DFT results

Calculations on Rb2Na3Br5 (C2/m) with EV93 (remark: doubtful) yield a hole mass (harmonic mean over directions) of 1.592 m_e.
Calculations on ZrSnPtS6 (P-31c) with SCAN+rVV10 yield a hole mass (harmonic mean over directions) of 1.309 m_e.
Calculations on Ca2Li2STeF2 (P4mm) with LDA yield a shear modulus (Hill average) of 35.02 GPa, a Young's modulus (Hill average) of 87.48 GPa, an elastic constant C11 of 124.7 GPa, an elastic constant C12 of 21.06 GPa and an elastic constant C13 of 37.47 GPa.
With HSE, we obtain for trigonal FeMnCo₂Pt₈ (P3̄1m, no. 162) (in the FeMnCo₂Ni₈ lattice) a calculated band gap of 0.0 eV.
With GGA-PBEsol, we obtain for TiMoMn4 (F-43m) (+0.8% biaxial strain in the (001) plane) a volume of 12 Å³/atom.
With AM05, we obtain for tetragonal CrHfCN (I4̄m2, no. 119) a calculated band gap of 0.0 eV.
With PET-OMat-S+D3(BJ) (machine-learned potential), we obtain for monoclinic BiAs₇Se₁₂ (Pm, no. 6) a formation energy of -0.1 eV/atom.
With SOGGA, we obtain for cubic NbPt₃ (Pm3̄m, no. 221) a density of states within about 0.2 eV of the Fermi level of 1.325 states/eV per atom and a mean Fermi velocity of 2.576 10⁵ m/s.
With HSE, we obtain for rhombohedral RbAgF₆ (R3̄m, no. 166) a formation energy of -1.3 eV/atom.
With r²SCAN+SOC, we obtain for trigonal Li₃CeSb₂ (P3̄m1, no. 164) (shear strain of +2.4% between the [112̄0] and [11̄00] directions) a magnetic moment of 0.2 μB/atom.
With rev-vdW-DF2, we obtain for cubic Sc₂Ni₂O₇ (Fd3̄m, no. 227) a calculated band gap of 0.6 eV.
Calculations on V6SnGe (Pm-3) with r²SCAN yield a density of 7.287 g/cm³, a mean distance to the nearest neighbour of 2.403 Å, a lattice constant a of 4.838 Å and a mean distance from the Ge site to its 12 nearest neighbours of 2.679 Å.
Calculations on cubic LuCuO₃ (Pm3̄m, no. 221) with GGA-PBEsol yield a calculated band gap of 0.0 eV.
Calculations on Heusler Co₂FeSi (shear strain of +1.8% between the [001] and [110] directions) with GGA-PBEsol yield a magnetic moment of 1.3 μB/atom. In experiments on unstrained Co2FeSi (full Heusler L21, Fm-3m), the saturation moment per atom is 1.488 μB.
With r²SCAN, we obtain for ZrTa2C3 (Immm) a lattice constant a of 3.207 Å, a lattice constant b of 4.547 Å, a lattice constant c of 9.627 Å, a density of 11.57 g/cm³ and a mean distance to the nearest neighbour of 2.247 Å.
With HSE06+D3, we obtain for C10H18 (P21/c) a volume of 7 Å³/atom. Experiment gives it a volume of 7.68 Å³/atom (100 K, diffraction).
With optB88-vdW, we obtain for hexagonal Hf₃Rh₂AuAl₃ (P6̄2m, no. 189) a density of states within about 0.2 eV of the Fermi level of 0.307 states/eV per atom.
Calculations on Sn7Si2C3 (P3m1) (at 6 GPa) with r²SCAN yield a density of states within about 0.4 eV of the Fermi level of 0.350 states/eV per atom.
With LDA, we obtain for Ta3NbW2Co2 (Pmm2) a density of states within about 0.2 eV of the Fermi level of 0.931 states/eV per atom.
With GGA-PBEsol, we obtain for rhombohedral CrCdO₂ (R3̄m, no. 166) a volume of 13 Å³/atom.
Calculations on rhombohedral ReF₆ (rhenium hexafluoride) (R3̄, no. 148) with r²SCAN+D3(BJ) (remark: doubtful) yield a lattice constant a of 5.017 Å.
With OFR2, we obtain for cubic CrFe₃Se₄ (P4̄3m, no. 215) (remark: doubtful) a formation energy of -0.3 eV/atom.
With r²SCAN, we obtain for Eu2InBi5 (I4/mmm) (remark: not the ground state) a formation energy of -0.5 eV/atom.
Calculations on orthorhombic Fe₃Ir₃Co₈ (Cmmm, no. 65) (ε = +3% along [010], all other strain components zero) with r²SCAN yield a calculated band gap of 0.0 eV.